First-principles data

## CdHg3MgSe5 [Imm2], at 3 GPa
r2SCAN results
remark: doubtful
optical extinction coefficient at a wavelength of 589 nm: 0.478

## AlCuPt [Imma]
LDA results
remark: doubtful: it includes the strain energy of another functional's geometry
formation energy per atom: -0.44 eV atom⁻¹

## La4Pd3Rh [P-1], +2% biaxial strain in the (001) plane
r2SCAN results
average volume per atom: 25.5 Å^3/atom

## C10H12Br2CuN4O2 [P-1], at 2 GPa
PET-OMat-S+D3(BJ) (machine-learned potential) results
average volume per atom: 9.4 Å^3/atom
expt.: C10H12Br2CuN4O2 (P-1) at ambient pressure: volume = 10.84 Å³/atom (123 K, diffraction)